DFT results

* TaInO2 (R-3m): MS-B86bl N(E) within ~0.2 eV of EF 0.432 states/eV per atom, Fermi-surface average of vF 6.010 10⁵ m/s
* Na2GeBr3Cl (Amm2, #38): DFT-LDA (remark: doubtful: the cell and its end members may not have kept one structure) Na2GeBr4–Na2GeCl4 mixing energy (Cmmm endmembers as reference) 7.289 meV atom⁻¹
* Zr4TeSe3 (I4mm): PET-OMat-S (machine-learned potential) (remark: doubtful: it includes the strain energy of another functional's geometry) ZrTe–ZrSe mixing energy (P4/nmm endmembers as reference) 8.139 meV atom⁻¹
* CaSnO3 (R3c, #161): HSE06 hybrid DFT volume 13 Å^3/atom [experimental value: CaSnO3 (Pm-3m): volume 10.97 Å³/atom (diffraction)]
* Ra3Sr3S5O (Cm, #8): DFT (PBEsol) volume 29 Å^3/atom
* Al4PAs2Sb (I-4, #82): DFT-LDA hole effective mass mh* harmonically averaged over directions 0.250 mₑ
* CaSiGeO5 (C2/c, #15): HISS (remark: doubtful: it includes the strain energy of another functional's geometry) CaGe2O5–CaSi2O5 mixing energy (C2/c endmembers as reference) -40.35 meV atom⁻¹
* SnVS3Se (P3m1, #156), in the SnTaS3Se lattice: MS-PBEl magnetic moment per atom 0.2 μB per atom
* AuCuIn2Te4 (I-42m): optB88-vdW wavenumber of the lowest-lying optical phonon at the Brillouin zone centre (negative if imaginary) 19.60 cm-1
* SrMgAu2Zn2 (P-3m1, #164): PET-OMat-S (machine-learned potential) volume 22 Å^3/atom
* Ba4N2HCl (R-3m, #166): DFT (PBEsol) C13 24.91 GPa, C33 66.02 GPa, C44 21.06 GPa, Poisson's ratio (Voigt–Reuss–Hill average) 0.285, polycrystalline longitudinal sound velocity 3.620 km s⁻¹, transverse acoustic velocity vT in polycrystalline form 1.985 km s⁻¹
* GaBiTe2 (R-3m, #166): WC volume 30 Å^3/atom
* LaPdGeN (P4/nmm, #129): DFT (PBEsol) (remark: without LO-TO splitting) highest Γ-point phonon frequency 635 cm-1
* Ag2ZrP2 (P-3m1): DFT (PBEsol) formation energy per atom -0.5 eV/atom
* Ti5W4 (P-3m1): PET-MAD-S 1.6 (machine-learned potential) wavenumber of the lowest-lying optical phonon at the Brillouin zone centre (negative if imaginary) 47.54 cm-1
* NbCu2 (I4/mmm, #139), in the NbNi2 lattice: vdW-DF3-opt1 N(E) within ~0.2 eV of EF 0.675 states/eV per atom, Fermi-surface average of vF 3.692 10⁵ m/s
* MgHg4STe4 (Imm2, #44): r2SCAN meta-GGA Tr(κL)/3 at 300 K 0.500 W m⁻¹ K⁻¹, isotopically pure lattice thermal conductivity κ_pure at 300 K, averaged over x, y and z 0.503 W m⁻¹ K⁻¹
* LaGaTe2 (Pmc21): HSE06 hybrid DFT formation energy per atom -1.3 eV/atom
* Li3NbO4 (I-42m, #121): GAM (remark: without LO-TO splitting) highest Γ-point phonon frequency 779 cm-1
* YTaC2 (R-3m): HSE06 hybrid DFT (remark: without LO-TO splitting) highest Γ-point phonon frequency 699 cm-1
* PbGe2SeTe2 (P3m1, #156): rVV10 (remark: without LO-TO splitting) highest Γ-point phonon frequency 165 cm-1
* Ti4C3 (C2/m, #12): DFT (PBEsol) electron-phonon coupling parameter 0.287, 300 K electron mean free path 8.473 nm
* SrBiSbSnO6 (R3, #146): r2SCAN meta-GGA (remark: doubtful: the cell and its end members may not have kept one structure) SrBi2SnO6–SrSb2SnO6 mixing energy (R3 endmembers as reference) 39.13 meV atom⁻¹
* SrAg5Zn (I-4m2, #119): DFT (PBEsol) intrinsic resistivity at 300 K 13 μΩ cm